Calculated properties

crystal & space group & case & experiment & functional & remark & result \\
\hline
A15 Cr$_{3}$Si & - & - & band gap = 0 eV (A15, metallic, no gap) & BEEF-vdW & - & calculated bandgap 0.00 eV \\
scheelite-type O$_{4}$PbW & - & r2SCAN-D4 optimized structure & electronic permittivity = 4.3 (single crystal, in the basal plane, 293 K, infrared reflectivity oscillator fit) & r2SCAN & - & high-frequency relative permittivity 4.57 \\
Cu3SbSe3 & Pnma & - & volume = 20.70 Å³/atom (diffraction) & LDA & - & mean atomic volume 19.3 Å^3/atom \\
CsCl-type BrCs & - & - & a = 4.286 Å (CsCl type, 298 K) & r2SCAN0 & - & unit-cell parameter a 4.310 angstrom \\
cubic perovskite CoF$_{3}$Rb & - & - & - & vdW-DF-cx & in its own antiferromagnetic order & magnetization M 0.00 μB/atom \\
helvine (Be$_{3}$Mn$_{4}$O$_{12}$SSi$_{3}$) & - & - & - & r2SCANh & - & calculated E$_{g}$^dir 4.46 eV \\
AsCV$_{2}$ MAX phase & - & - & - & B3LYP & - & mean atomic volume 11.9 Å^3/atom \\
C14 Al$_{2}$Hf & P6$_{3}$/mmc, hexagonal & - & a = 5.25, c = 8.68 Å & vdW-DF2 & - & unit-cell parameter a 5.293 angstrom; length of lattice vector c 8.790 angstrom \\
Ce2O3 & P-3m1 & - & - & HSE06 & in its own antiferromagnetic order & magnetization M 0.00 μB/atom \\
Na3VB6O13 & P212121 & - & volume = 10.77 Å³/atom (273 K, diffraction) & AM05 & - & mean atomic volume 11.1 Å^3/atom \\
O$_{7}$Re$_{2}$ & P2$_{1}$2$_{1}$2$_{1}$, orthorhombic & - & formation enthalpy = -1240.1 kJ/mol (298 K) & vdW-DF-cx & - & E$_{form}$ -1.56 eV/atom \\
Cs2AgF4 & Cmce & - & - & optB86b-vdW & - & unit-cell parameter a 14.392 angstrom; lattice constant b 6.392 angstrom; length of lattice vector c 6.392 angstrom \\
Ba2YCu4O8 & Cmmm & - & bulk modulus = 112 GPa (124, 301 K, high-pressure x-ray diffraction) & r2SCAN0, Reuss's bound, as under hydrostatic pressure & - & B$_{0}$ 117 GPa \\
TeYb & Fm$\bar{3}$m, cubic & - & a = 6.34 Å (NaCl type) & revPBE+D3 & - & unit-cell parameter a 6.154 angstrom \\
1T-Se$_{2}$Ti & - & - & Se2Ti (P-3c1): band gap = 0.11 eV (film, 2 layers, 10 K, ARPES) & HSE06 & - & calculated E$_{g}$^dir 0.57 eV \\
In$_{2}$Na$_{2}$S$_{6}$Si & Cc, monoclinic & - & - & B3LYP & - & unit-cell parameter a 12.284 angstrom; lattice constant b 8.012 angstrom; length of lattice vector c 12.576 angstrom; unit cell parameter beta 108.29 degrees \\
CeNaP$_{2}$Se$_{6}$ & P2$_{1}$/c, monoclinic & - & volume = 25.52 Å³/atom (293 K, diffraction) & BEEF-vdW & - & mean atomic volume 26.9 Å^3/atom \\
AsFe$_{2}$ & P4/nmm, tetragonal & - & volume = 13.10 Å³/atom (diffraction) & r2SCAN, at 300 K with vibrations & - & mean atomic volume 14.1 Å^3/atom \\
AgAuTe$_{4}$ & P2/c, monoclinic & - & bulk modulus = 41.1 GPa (low-pressure monoclinic P2/c, single crystal, 300 K, high-pressure XRD) & SCAN, Reuss's bound, as under hydrostatic pressure & - & B$_{0}$ 29 GPa \\
B$_{3}$Cd$_{4}$GdO$_{10}$ & Cm, monoclinic & - & - & rVV10 & - & magnetization M 0.39 μB/atom \\
211 MAX phase AlCNb$_{2}$ & - & - & - & HSE06 & the same as without the splitting, since it is a metal in HSE06 & highest phonon frequency as q → 0 including the nonanalytic term 665 cm⁻¹ \\
Ca$_{2}$H$_{2}$Mg$_{5}$O$_{24}$Si$_{8}$ & C2/m, monoclinic & - & static permittivity = 7.6 (tremolite) & revPBE & - & static dielectric constant 7.3 \\
chalcopyrite MgP$_{2}$Si & - & - & a = 5.718 Å (chalcopyrite, 298 K) & r2SCAN0 & - & unit-cell parameter a 5.704 angstrom; length of lattice vector c 10.152 angstrom \\
Ca$_{2}$CuO$_{3}$ & Immm, orthorhombic & - & - & r2SCAN & - & C$_{33}$ 275 GPa; C$_{44}$ 112 GPa; C$_{66}$ 43.0 GPa \\
wurtzite BeO & P63mc & - & band gap = 10.6 eV (wurtzite) & PBE & - & calculated E$_{g}$^dir 7.39 eV \\
Na2In2GeSe6 & Cc & - & band gap = 2.47 eV (powder, UV-vis-NIR diffuse reflectance) & r2SCAN+D3 & - & calculated bandgap 1.85 eV \\
CoB & Pnma & - & a = 5.25, b = 3.042, c = 3.956 Å (powder X-ray diffraction, on the paper's own axes) & vdW-DF3-opt2 & - & unit-cell parameter a 5.137 angstrom; lattice constant b 3.057 angstrom; length of lattice vector c 3.898 angstrom \\
Bi$_{2}$O$_{2}$Se & I4/mmm, tetragonal & at the r²SCAN equilibrium geometry & - & evGW0 & - & calculated bandgap 1.24 eV \\
layered Cs$_{3}$I$_{9}$Sb$_{2}$ & - & - & - & r2SCANh & - & calculated E$_{g}$^dir 2.07 eV \\
BaEr2ZnO5 & Pnma & - & a = 12.262, b = 5.681, c = 7.032 Å (diffraction, on the paper's own axes) & revPBE+D3 & - & unit-cell parameter a 12.247 angstrom; lattice constant b 5.677 angstrom; length of lattice vector c 7.021 angstrom \\
BaN$_{6}$ & P2$_{1}$/m, monoclinic & - & formation enthalpy = -22.26 kJ/mol, or -0.03296 eV/atom (thermochemical measurement) & RPBE & - & E$_{form}$ -0.04 eV/atom \\
hcp Tc & P6$_{3}$/mmc, hexagonal & - & a = 2.738, c = 4.394 Å (hcp, A3, 293 K) & PBE0 & - & unit-cell parameter a 2.722 angstrom; length of lattice vector c 4.342 angstrom \\